crystal; space group; case; method; remark; result; experiment
trigonal TiSi2C3; P3m1; +1% (10-10) biaxial strain; r2SCAN; -; "unit-cell parameter c 7.947 Å; D_calc 3.396 g/cc; mean distance to the closest neighbouring atom 1.919 Å; d_min(Ti–first shell) 1.992 Å; longest Ti bond length in the first coordination shell 2.103 Å; (10-10) out-of-plane strain -0.471 %"; -
monoclinic Li3NbO4 (lithium orthoniobate); C2/m; -; LDA; -; calculated VBM–CBM gap 2.42 eV; -
monoclinic GeNbSi2C3Sn; Cm; -; r²SCAN+SOC; -; formation energy from the elements 0.33 eV/atom; -
tetragonal Zn-Zr-Ni compound ZnZrNi2; P4/mmm; -; SevenNet-l3i5 (machine-learned potential); -; "elastic modulus C11 133.9 GPa; elastic modulus C12 153.0 GPa; elastic modulus C13 138.8 GPa; elastic modulus C33 214.9 GPa; elastic modulus C44 54.04 GPa"; -
trigonal Co2AlSi2 (cobalt aluminum silicide); P-3m1; -; HSE06; -; average DOS within approximately ±0.2 eV of the Fermi level 0.209 states/eV per atom; -
monoclinic Cs4H4S2TeSe; Cm; -; PET-MAD-S 1.6 (machine-learned potential); -; "highest Gamma-point phonon wavenumber of the calculated cell 2633 cm^-1; energy of mixing ΔE_mix (reference states: Cs2H2SSe and Cs2H2STe, both in space group Pm) 1.289 meV/atom"; -
trigonal Hf2WSSe5; P3m1; -; r²SCAN+rVV10; -; V/N 23.1 Å3/atom; -
B3 aluminium phosphide; -; -; HSE06; -; calculated VBM–CBM gap 2.31 eV; band gap = 2.45 eV (300 K)
cubic Co-Ni compound Co3Ni; Pm-3m; at 3 gigapascals; HSE06; -; "average DOS within approximately ±0.2 eV of the Fermi level 0.407 states/eV per atom; DOS spin polarization near EF -37.54 %; largest single-site spin moment (m_max) 2.063 Bohr magnetons"; -
C54 titanium digermanide; Fddd; -; optB88-vdW; -; V/N 16.8 Å3/atom; volume = 15.97 Å³/atom (diffraction)
trigonal LaLu2NO2; P-3m1; -; r2SCAN; -; "D_calc 10.32 g/cc; mean distance to the closest neighbouring atom 2.356 Å; lattice constant a 3.372 Å; unit-cell parameter c 8.738 Å; mean bond length between the Lu site and its 6 nearest neighbours 2.321 Å"; -
tetragonal Rh-Sn compound RhSn2; I4/mcm; +2% (110) biaxial strain; r2SCAN; without LO-TO splitting; highest optical phonon frequency at Γ 209 cm^-1; -